Simulation summary

1. orthorhombic CaMgSe₄Zn₂ in Amm2: WC (remark: doubtful: the cell and its end members may not have kept one structure) energy of mixing from MgZnSe2 and CaZnSe2 in the Cmmm structure 10.91 meV/atom
2. monoclinic BiCa₂Pd₂(0 1 0) surface in C2/c, slab thickness = 5.6 Å: r2SCAN mean distance to the nearest neighbour 2.737 Å, distance between the film's outermost nuclei 4.557 Å, shortest distance between two atoms 2.632 Å
3. Zn2Al3 in P-3m1, (11-20) surface, 9.8 Å film: rMS-RPBEl work function 4.11 eV
4. hexagonal InPd₂Ti(101̄0) surface in P6₃/mmc, slab thickness = 11.4 Å: HSE06 work function 4.28 eV
5. orthorhombic AgCa₂ in Pnma: PET-OMAD-S (machine-learned potential) volume 31.9 Å³/atom
6. tetragonal double perovskite strontium zinc tungstate: PET-OMat-S+D3(BJ) (machine-learned potential) volume 12.8 Å³/atom; vs measured: Sr2ZnWO6 (Fm-3m): volume 12.59 Å³/atom (diffraction)
7. BaLaAu2Sn2 in P-3m1: HSE06 density of states within about 0.2 eV of the Fermi level 0.474 states/eV per atom
8. pyrite-type ruthenium disulfide, Cl atom occupying a S lattice site, 1 of 16 replaced: r2SCAN (remark: doubtful) net spin moment of the cell 0.967 μB